Computed values

At the HSE06 level, a (100) slab of monoclinic ZrSe2 (zirconium diselenide) in P21/c, #14 (6.4 Å film) shows an electron affinity χ of 4.9 eV. When ZrSe2 (P-3m1) is measured, the electron affinity is 5.02 eV ((001) face, photoemission threshold minus known band gap).